| Compound | Space group | System | Functional | Remark | Result | lab value |
|---|---|---|---|---|---|---|
| tetragonal HfTi4N4 | I4/m | - | HISS | - | electronic DOS in a window of about ±0.4 eV centered on the Fermi energy 0.350 states/eV per atom | - |
| cubic Cu3AsS4 | P-43m | substitutional Sb on the As site (Sb_As), 1 of 4 replaced | PBEsol | - | ΔE_sub -0.2 eV | - |
| tetragonal Ti2CrCN2 | I4mm | - | PET-OMat-S (machine-learned potential) | not the ground state | ΔHf -1.1 eV/atom | - |
| ScHfCoZn | P4mm | (110) surface, 9.0 Å film | HSE06 | - | computed E_gap 0.0 eV | - |
| cubic V6MnIn | Pm-3 | substitutional Cu on the Mn site (Cu_Mn), 1 of 4 replaced | HSE06 | - | ΔE_sub -1.5 eV | - |
| NiCu2 | P-3m1 | (0001) surface, 6.1 Å film | MS-B86bl | - | electronic DOS in a window of about ±0.2 eV centered on the Fermi energy 0.651 states/eV per atom | - |
| NiAu4 | I4/m | - | AM05 | doubtful: it includes the strain energy of another functional's geometry | ΔHf 0.1 eV/atom | - |
| orthorhombic ordered Hf0.5Ti0.5Ge2 (010) surface | Amm2 | 5.6 Å thick film | vdW-DF2 | doubtful: it includes the strain energy of another functional's geometry | specific surface energy 1.1 J/m² | - |
| monoclinic ZrMoWO8 | Cm | - | PBEsol | - | polycrystalline transverse sound velocity 2.119 km s⁻¹; elastic Debye temperature θD 271.0 K | - |
| Sc4Ni2ZnGa | R-3m | (10-10) surface, 6.6 Å film | HSE06 | - | electronic DOS in a window of about ±0.2 eV centered on the Fermi energy 0.445 states/eV per atom | - |
| rhombohedral Mg5ZnO6 | R32 | substitutional Cd on the Zn site (Cd_Zn), 1 of 4 replaced | r2SCAN | - | ΔE_sub 1.3 eV | - |
| Y2FeC2 | C2/m | (001) surface, 16.9 Å film | HSE12s | - | computed E_gap 0.0 eV | - |
| monoclinic Pb2SO4F2 | C2/c | substitutional Se on the F site (Se_F), 1 of 8 replaced | PBEsol | doubtful: two programs disagree under PBEsol | largest on-site spin moment 0.477 μ_B | - |
| orthorhombic VNiGe (001) surface | Pnma | 7.0 Å thick film | PET-OMat-S (machine-learned potential) | - | specific surface energy 2.1 J/m² | - |
| monoclinic KBiO2 (100) surface | C2/c | 12.8 Å thick film | r2SCAN | - | E_vac − E_CBM 3.1 eV | - |
| cubic ZrRuFeSn (110) surface | F-43m | 6.7 Å thick film | HSE06 | - | largest on-site spin moment 2.758 μ_B | - |
| trigonal ThSnI6 | P-31c | substitutional Zr on the Th site (Zr_Th), 1 of 4 replaced | PET-OMat-S+D3(BJ) (machine-learned potential) | - | ΔE_sub 1.5 eV | - |
| monoclinic HfTi3V2Ta4C10 | Pm | - | PBEsol | - | volume per atom 10 Å^3/atom | - |
| Y2Rh2Au | P4/mbm | - | r2SCAN | - | unit-cell edge length a 7.235 Å; c 3.845 Å; density ρ 9.580 g/cm^3; mean nearest-neighbour (NN) spacing 2.752 Å; closest atom–atom distance 2.696 Å | - |
| orthorhombic Ca6CuPd2Au3 | Cmmm | - | vdW-DF3-opt1 | - | volume per atom 22 Å^3/atom | - |
| WRu5 | - | (10-10)-oriented film, t_film ≈ 8 Å, surface ∥ parent {11-20}_hex, Ir replacing the outermost Ru | HSE06 | - | workfunction 4.7 eV | - |
| Zr6FeCo5 | Cmmm | (010) surface, 6.7 Å film | HSE06 | - | electronic DOS in a window of about ±0.2 eV centered on the Fermi energy 0.597 states/eV per atom; spin polarization near the Fermi level -19.86 %; largest on-site spin moment 2.335 μ_B | - |
| tetragonal Ti5GaSi2 | I4/mcm | - | optB88-vdW | - | electronic DOS in a window of about ±0.4 eV centered on the Fermi energy 1.145 states/eV per atom | - |
| hexagonal La7Ir3 | P63mc | neutral H interstitial (H_i), La-rich limit, 40-atom supercell | HSE06 | doubtful: it includes the strain energy of another functional's geometry | ΔEf -0.8 eV | - |
| tetragonal LiAlSe2 (lithium aluminum selenide) | I-42d | (110) surface, 8.3 Å thick film | HSE06 | - | ionisation energy 6.8 eV | - |
| NaCl-type plutonium monoantimonide | - | - | PET-OMat-S (machine-learned potential) | - | volume per atom 31 Å^3/atom | volume 30.15 Å³/atom (diffraction) |
| LiCu3Cl4 | I-42m | - | r2SCAN0 | - | median optical excitation energy 11.38 eV | - |
| BaTeS3 | Pnma | (001) surface, 11.0 Å film | HISS | doubtful: it includes the strain energy of another functional's geometry | specific surface energy 0.3 J/m² | - |
| trigonal PtSeTe | P-3m1 | neutral Pt-site vacancy (V_Pt) (next to 6 Te), 36-atom simulation cell | N12 | - | electronic DOS in a window of about ±0.4 eV centered on the Fermi energy 0.422 states/eV per atom | - |
| tetragonal Cs2PdH4 | I4/mmm | - | r2SCAN | - | GH 4.93 GPa; E_Hill 13.05 GPa; elastic constant C11 15.85 GPa; elastic constant C12 9.37 GPa; elastic constant C13 9.53 GPa; elastic constant C33 24.71 GPa | - |
| monoclinic InGaTe3 (001) surface | P21/c | 11.0 Å thick film | HSEsol+SOC | - | computed E_gap 1.3 eV | - |
| hexagonal TiCoGe (10-10) surface | P63mc | 13.7 Å thick film | PET-OMat-S (machine-learned potential) | - | specific surface energy 2.1 J/m² | - |